## ScSrBaSbO6 [No. 8]
PBE0-1/3 results
cell volume per atom: 13.3 Å^3/atom

## MgKCsSe2 [No. 119]
r²SCAN results
cell volume per atom: 35.3 Å^3/atom

## WMoC2 [No. 194]
LDA results
cell volume per atom: 10.1 Å^3/atom

## Ag2PbSiSTe3 [No. 8]
GGA-PBEsol results
cell volume per atom: 28.0 Å^3/atom

## Mg5Si [No. 189]
MS0 results
cell volume per atom: 20.8 Å^3/atom

## Sr5CaAg4Zn2 [C2/m], at 2 GPa
HSE results
cell volume per atom: 28.2 Å^3/atom

## SrLaPS [R3m]
HSE results
cell volume per atom: 27.9 Å^3/atom

## TaVSn2 [I4mm], at 3 GPa
r²SCAN+rVV10+SOC results
cell volume per atom: 20.0 Å^3/atom

## Y2OS2 [No. 72]
r²SCAN results
cell volume per atom: 19.4 Å^3/atom
observed: Y2OS2 (P21/c): volume 19.20 Å³/atom (293 K, diffraction)

## CaCsN3O6 [No. 146]
r²SCAN results
cell volume per atom: 15.4 Å^3/atom

## ZnSiS3 [No. 148]
PBEsol+D3(BJ) results
cell volume per atom: 16.3 Å^3/atom

## Sn2YMg [No. 123]
SCAN results
cell volume per atom: 24.4 Å^3/atom